DFT results

Crystal & Space group & System & observed & Method & Remark & Calculated minimum vertical band gap [eV] \\
\hline
GeO$_{2}$ & I4$_{1}$/amd, tetragonal & at the lattice parameters of TiO$_{2}$ & unstrained GeO2 (rutile, P42/mnm): optical gap 5.35 eV (direct-allowed transition) & PBE0 & - & 4.401 \\
W$_{2}$Mo$_{2}$S$_{7}$Se & P3m1, trigonal & +1% biaxial strain parallel to (0001) & - & PBE+D3(BJ) & - & 0.944 \\
CaSnO$_{3}$ & Pm$\bar{3}$m, cubic & at the lattice parameters of CaTiO$_{3}$ & - & HSE06 & - & 6.040 \\
InGa7P5As3 & Cm & +1% uniaxial strain along [010] & - & HSE06@PBE & doubtful: the k-mesh, or the interpolation on it, may be too coarse & 1.494 \\
InAlSb2 & P-4m2 & -2.25% biaxial strain in the (001) plane & - & GW (G₀W₀@PBE) & - & 0.874 \\
CsKCl$_{2}$ & R$\bar{3}$m, rhombohedral & +0.5% biaxial strain parallel to (0001) & - & GW (G₀W₀@PBE) & - & 7.654 \\
Cd2Zn3S3Se2 & R3m & -3% uniaxial strain along [0001] & - & r2SCAN & - & 1.866 \\
LaLuAl$_{2}$O$_{6}$ & I$\bar{4}$2m, tetragonal & - & - & PBE0@PBE & - & 6.354 \\
zinc-blende LiI & F-43m & - & LiI (NaCl structure, Fm-3m): band gap 6.1 eV & HSE06 & - & 5.316 \\
Y$_{2}$TaNO$_{8}$ & Cm, monoclinic & - & - & LDA & - & 0.631 \\
Pb$_{3}$ZrTi$_{2}$O$_{9}$ & Pm, monoclinic & -1.5% strain along [010], no Poisson relaxation & - & PBE & - & 2.307 \\
TlGeBrI2 & Cm & on the lattice of CsGeBrI2 & - & PBEsol0 & - & 1.997 \\
BaCaZr$_{2}$O$_{6}$ & Cmmm, orthorhombic & - & - & HSE06@PBE & - & 5.203 \\
AlTaO4 & Cmc21 & +1.5% biaxial strain in the (001) plane, other dimensions held & - & vdW-DF-C09 & - & 3.096 \\
Mg$_{6}$ZnO$_{7}$ & R$\bar{3}$m, rhombohedral & - & - & SCAN & - & 3.959 \\
CsTlCl3 & Fm-3m & - & - & HSE06 & - & 2.330 \\
H4PF & P63mc & - & - & PBE & - & 5.647 \\
Mg$_{2}$PCl & P3m1, trigonal & - & - & HSE06 & - & 2.576 \\
BiSbAs$_{2}$O$_{10}$ & P$\bar{1}$, triclinic & -1% biaxial strain parallel to (100) & - & HSE06@PBE & - & 2.535 \\
Si$_{2}$N$_{2}$O & Cmc2$_{1}$, orthorhombic & uniaxial [010] strain of +1% & - & HSE06@PBE & - & 6.377 \\
beta-GaS & P6$_{3}$/mmc, hexagonal & -1% biaxial strain parallel to (0001) & unstrained GaS (P63/mmc): smallest direct gap 2.79 eV (powder, diffuse reflectance) & optB86b-vdW & - & 1.766 \\
CdSbS$_{2}$Br & C2/m, monoclinic & - & - & r²SCAN+D3(BJ) & - & 1.866 \\
In4TeSeS2 & - & ultrathin sheet & - & PBEsol & - & 1.365 \\
Ga$_{3}$AlO$_{6}$ & Cm, monoclinic & uniaxial [100] strain of +1.2% & Al0.5Ga1.5O3 (alloy, monoclinic beta, C2/m): band gap 5.15 eV (film, XPS energy loss onset) & r2SCAN & - & 3.381 \\